Computed values

When Ga2NAs (space group P3m1) (-2.4% biaxial strain in the (0001) plane) is calculated with r²SCAN, the volume is 16.1 Å³/atom.
We ran GGA-PBE on AgGaTe2 (space group P-4m2) (at 1 GPa) and found that its volume is 31.0 Å³/atom. Measurements on AgGaTe2 (I-42d) at ambient pressure find a volume of 29.51 Å³/atom (diffraction).